DFT results

formula; space group; case; measured; method; result
ordered Sb2S0.5Se2.5; -; 2D slab; -; PBEsol; "cell parameter a 3.975 Å; b-axis lattice constant 6.882 Å; thickness d from the bottommost to the topmost atom 6.821 Å"
ThCr2Si2-type BaPd2As2; -; -; a = 4.489, c = 10.322 Å (ThCr2Si2-type tetragonal, single crystal, 300 K, powder X-ray diffraction); PBEsol; "cell parameter a 4.450 Å; lattice parameter c 10.39 Å"
CsCl-type CsBr; Pm-3m, No. 221; Se substituting for Br, substitution level 1/16; -; PBEsol; "cell parameter a 4.249 Å; average of the 8 shortest interatomic distances from the doping site 3.690 Å; relative variation of the volume per atom 0.127 %"
chalcopyrite AgGaSe2; -; Hg substituting for Ga, substitution level 1/8; -; PBEsol; "cell parameter a 5.894 Å; lattice parameter c 11.34 Å; average of the 4 shortest interatomic distances from the doping site 2.625 Å; relative variation of the volume per atom 1.319 %"
ordered Si0.5Ge0.5; Cm, No. 8; As substituting for Ge (site 5 of 5), substitution level 1/15; -; PBEsol; "cell parameter a 6.825 Å; b-axis lattice constant 3.934 Å; lattice parameter c 16.12 Å; average of the 4 shortest interatomic distances from the doping site 2.437 Å; relative variation of the volume per atom 0.000 %"
CaCo2O4; Cmcm, No. 63; -; -; LDA; "cell parameter a 2.896 Å; b-axis lattice constant 9.329 Å; lattice parameter c 9.346 Å; crystal density 5.837 g/cm3; average distance from each atom to its closest neighbor 1.921 Å; mean interatomic distance between calcium and its 8 nearest neighbouring atoms 2.338 Å"
Fe6Co3PdNi2; Cmmm; Ru substituting for Fe (next to 4 Co, 4 Fe and 4 Ni), 8.33% Ru; -; PBEsol; "cell parameter a 5.076 Å; b-axis lattice constant 15.27 Å; lattice parameter c 3.485 Å; average of the 12 shortest interatomic distances from the doping site 2.508 Å; relative variation of the volume per atom 0.251 %"
ZnCr2S4; I41/amd, No. 141; In substituting for Zn, substitution level 1/4; -; PBE; "cell parameter a 7.139 Å; lattice parameter c 10.09 Å; average of the 4 shortest interatomic distances from the doping site 2.487 Å; relative variation of the volume per atom 1.762 %"
α-KHF2; -; S substituting for F, substitution level 1/16; -; r2SCAN; "cell parameter a 5.706 Å; lattice parameter c 6.899 Å; mean shortest interatomic distance from the doping site 1.585 Å; relative variation of the volume per atom 5.879 %"
ordered Ge2.5Si0.5N4; Pm, No. 6; Ga substituting for Ge (site 5 of 5), substitution level 1/10; -; PBE; "cell parameter a 8.084 Å; b-axis lattice constant 3.082 Å; lattice parameter c 8.105 Å; average of the 4 shortest interatomic distances from the doping site 1.889 Å; relative variation of the volume per atom 0.962 %"
2H-CuGaO2; P63/mmc, No. 194; -; -; PBEsol; "cell parameter a 2.974 Å; lattice parameter c 11.43 Å"
Pb4SnSe4Te; R3m, No. 160; Br substituting for Se (site 3 of 4), with 25% bromine; -; PBEsol; "cell parameter a 4.264 Å; lattice parameter c 57.22 Å; average of the 6 shortest interatomic distances from the doping site 3.278 Å; relative variation of the volume per atom 3.065 %"